compound & space group & system & functional & remark & result & expt. \\
\hline
Al3B5N8 & Cm & - & PBEsol+D3(BJ) & - & effective mass of electrons 0.40 m₀ & - \\
marcasite-type osmium diantimonide & - & uniaxially strained by -2% along [100] & PBEsol & - & volume 21 Å³ per atom & unstrained OsSb2 (Pnnm): volume 21.26 Å³/atom (diffraction) \\
Sc2MgCdIn2O8 & Pm & - & MACE-MPA-0 (machine-learned potential) & - & volume 14 Å³ per atom & - \\
LaLuAl2O6 & P-3m1 & +0.75% biaxial strain in the (11-20) plane & r2SCAN & - & lattice strain Δd/d0 of the (11-20) planes -0.961 % & - \\
NaCl (table salt) & - & uniaxially strained by +2% along [001] & PET-MAD-S 1.6 (machine-learned potential) & - & frequency of the lowest Γ-point optical mode (negative values denote imaginary frequencies) 143.7 cm^-1 & - \\
NbV3O8 & Pmmm & - & PBEsol & - & D(E) averaged from about 0.4 eV below to about 0.4 eV above EF 0.546 states/eV per atom; spin polarisation of the electronic states near the Fermi level 79.29 %; largest on-site spin moment 1.013 Bohr magnetons & - \\
Pb2HfTiO6 & I4mm & at p = 2.5 GPa & HSE03 & - & calculated VBM–CBM gap 3.2 eV & - \\
Mg2AsTe2 & P6_3/mmc & - & PBE+D3(BJ) & doubtful & D(E) averaged from about 0.2 eV below to about 0.2 eV above EF 0.684 states/eV per atom & - \\
W2TeO9 & Imma & Imma chemical order, 67% hetero-pairs & PBEsol & doubtful: it includes the strain energy of another functional's geometry & heat of formation -1.8 eV/atom & - \\
FeCo2PtB4 & Pm & - & revPBE & doubtful & D(E) averaged from about 0.2 eV below to about 0.2 eV above EF 0.236 states/eV per atom & - \\
CoNi3Cu8 & Pm-3m & - & SevenNet-0 (machine-learned potential) & - & volume 14 Å³ per atom & - \\
LiSbSe2 & R-3m & - & PBEsol & - & heat of formation -0.6 eV/atom & - \\